Computed values

| Compound | Space group | Method | Cell volume per atom [A^3/atom] | experimental value |
|---|---|---|---|---|
| SnTe | R-3m | rVV10 | 35.1 | SnTe (Fm-3m): volume = 31.55 Å³/atom (diffraction) |